DFT results

LiPt (P-6m2, no. 187) by r²SCAN => unit cell dimension a 2.739 Å, unit cell dimension c 4.186 Å; vs expt.: a = 2.728, c = 4.226 Å (diffraction)
anatase TiO<sub>2</sub> co-doped with 2 Al on Ti and 2 Cl on O sites per 8 formula units, lowest-energy config. found, stress = 0, SG P-1, ideal anatase axes, a ≤ b by GGA-PBEsol (remark: not checked against measurements) => unit-cell dimension a 3.670 Å, unit cell parameter b 3.718 Å, cell length c 12.028 Å, volume per formula unit 40.79 Å3, largest deviation of α, β or γ from 90° 6.1 degrees
layered hexagonal phase of AlN with a gadolinium cation fraction of 16.7%, constrained to stay flat, lattice-matched in plane to wurtzite (0001), biaxially strained by -3%, one SQS supercell (Al<sub>40</sub>Gd<sub>8</sub>N<sub>48</sub>) by r²SCAN (remark: not checked against measurements) => a-axis length 3.135 Å, c-axis length 5.792 Å
perovskite SrTiO3 with 3 Ba for Sr in 4 formula units, lowest arrangement found, (001) film clamped to the lattice of LaNiO3, space group P4mm, pseudocubic axes a ≤ b by GGA-PBEsol (remark: not checked against measurements; for one orientation of the dopants) => unit-cell dimension a 3.796 Å, unit cell parameter b 3.796 Å, cell length c 4.325 Å, volume per formula unit 62.31 Å3, average bond angle at the anions bridging octahedra 168.3 degrees